Compound & Symmetry & Case & experiment & Method & Remark & Result \\
\hline
AlBiSe & P2$_1$/m, #11 & sheet, 1-layer-thick film & - & GAM & - & EA 3.00 eV \\
F$_6$HgNaRb & P312, #149 & neutral fluorine interstitial, 27-atom supercell, referenced to the pure elements & - & PBEsol & - & defect formation enthalpy ΔH$_f$ -0.12 eV \\
rock-salt thorium nitride & - & (001) slab, 12.8 Å thick film & - & PET-OMat-S (machine-learned potential) & - & surface energy σ 0.96 J m-2 \\
PdPb2 & I4/mcm & - & volume 22.95 Å³/atom (diffraction) & PBEsol & - & V/N 22.9 Å^3/atom \\
orthorhombic Cu2GeSe3 & Imm2 & As substituting for Se (next to 3 Cu and 1 Ge), 1 in 15 & - & HSE06 & - & average DOS within approximately ±0.4 eV of the Fermi level 0.145 states/eV per atom \\
CdIn$_4$MgO$_8$ & C2/m, #12 & - & - & vdW-DF-cx & - & calculated largest spacing between adjacent energy levels near the Fermi level 0.438 eV; calculated energy of the lowest unoccupied state relative to the highest occupied state 0.438 eV \\
Ca$_3$GaN & Pm-3m, #221 & phosphorus on the nitrogen site, site fraction 1/7 & - & PBEsol & - & substitutional energy 0.81 eV \\
GaAl2P3 & Cc & - & - & r2SCAN+D3(BJ) & doubtful: it includes the strain energy of another functional's geometry & formation energy per atom -0.66 eV/atom \\
Co$_3$FeSi$_4$ & R3, #146 & neutral iron vacancy, 32 atoms/cell & - & r2SCAN+rVV10 & - & average DOS within approximately ±0.4 eV of the Fermi level 0.341 states/eV per atom; spin polarization around the Fermi energy -9.77 %; largest atomic spin magnetic moment 0.789 μ_B \\
GeSi$_{10}$Sn & P3m1, #156 & neutral germanium vacancy, 48 atoms/cell & - & HSE06 & - & calculated energy of the lowest unoccupied state relative to the highest occupied state 0.000 eV \\
U2Ir2Tl & P4/mbm & - & - & PET-OMat-S (machine-learned potential) & - & C$_{44}$ 46.12 GPa; frequency of the highest optical mode at Γ in the computed cell 144.5 1/cm; Poisson's ratio (Voigt–Reuss–Hill average) 0.364; v$_L$ (polycrystal) 3.381 km s⁻¹; polycrystalline shear wave velocity 1.561 km s⁻¹; Θ$_D$ (elastic) 189.4 K \\
AsGa$_2$Sb & Pmn2$_1$, #31 & (110) slab, 8.1 Å thick film & - & PBEsol & - & surface energy σ 0.73 J m-2 \\
AlGa$_4$Rh & I4/mcm, #140 & tin on the aluminum site, site fraction 1/4 & - & HSE06 & doubtful & substitutional energy 0.97 eV \\
CsIO$_6$Ti & P312, #149 & (11-20) slab, 5.2 Å thick film & - & r2SCAN+D3(BJ) & - & ionization energy 7.06 eV \\
Ba$_2$CaO$_6$Ru & Fm-3m, #225 & - & - & vdW-DF2 & not the ground state & average DOS within approximately ±0.2 eV of the Fermi level 0.511 states/eV per atom; spin polarization around the Fermi energy 89.65 %; largest atomic spin magnetic moment 1.199 μ_B \\
hexagonal gadolinium oxysulphide & P-3m1, #164 & (10-11) slab, 5.9 Å thick film & - & PBEsol & - & nearest-neighbor distance averaged over all atoms 2.239 Å; geometric slab thickness excluding atomic radii 4.576 Å; shortest interatomic distance 2.091 Å \\
GaHf$_5$Mn$_4$ & P4/mmm, #123 & (110) slab, 4.5 Å thick film & - & HISS & doubtful: it includes the strain energy of another functional's geometry & surface energy σ 1.26 J m-2 \\
ScSe$_4$Y$_4$ & I4/m, #87 & (110) slab, 12.3 Å thick film & - & r²SCAN & - & work function 3.02 eV \\
YSc2Ir3 & P4/mmm & (110) surface, 4.6 Å film & - & HSE06 & - & work function 3.83 eV \\
Rh$_5$W$_4$Zn & P4/mmm, #123 & - & - & PBEsol & - & V/N 14.2 Å^3/atom \\
Ta6Nb5 & C2/m & (100) surface, 5.9 Å film & - & HISS & - & calculated E$_{gap}$ 0.00 eV \\
pyrochlore gadolinium titanate & - & lanthanum on the gadolinium site, site fraction 1/8 & - & SevenNet-0 (machine-learned potential) & - & substitutional energy -0.09 eV \\
Cs4AsP5 & Cm & - & - & PBEsol+D3(BJ) & - & formation energy per atom -0.56 eV/atom \\
P$_2$ScZr & R-3m, #166 & (11-20) slab, 9.2 Å thick film & - & PET-OMAD-S (machine-learned potential) & - & surface energy σ 1.73 J m-2 \\
Ru6Al5P & C2/m & - & - & rSCAN & - & average DOS within approximately ±0.4 eV of the Fermi level 0.550 states/eV per atom \\
CoFeNi$_4$Pt$_4$ & P4mm, #99 & - & - & r²SCAN & - & formation energy per atom -0.13 eV/atom \\
PtRu$_2$Ta & P4/mmm, #123 & neutral platinum vacancy, 32-atom supercell, referenced to the pure elements & - & PET-OMat-S (machine-learned potential) & - & defect formation enthalpy ΔH$_f$ 3.73 eV \\
HfS$_3$SeSn & Imm2, #44 & (110) slab, 15.6 Å thick film & - & LDA & - & EA 5.45 eV \\
AuCuGe$_2$Sr & I-4m2, #119 & (100) slab, 8.7 Å thick film & - & r2SCAN+SOC & - & work function 3.98 eV \\
Cs$_2$I$_3$K & - & (11-20) film, roughly 10 Å in thickness, a {110} face of the cubic parent, outermost cesium substituted with rubidium & - & HSE06 & - & calculated E$_{gap}$ 4.42 eV \\
Al$_2$Pd$_5$ & P-1, #2 & neutral palladium-on-aluminum antisite defect, 28-atom supercell, Al-rich conditions & - & HSE06 & doubtful: it includes the strain energy of another functional's geometry & defect formation enthalpy ΔH$_f$ 3.55 eV \\
Al$_2$BaMgSi & Imm2, #44 & - & - & r2SCAN+D3(BJ)-ATM & - & average DOS within approximately ±0.4 eV of the Fermi level 0.287 states/eV per atom \\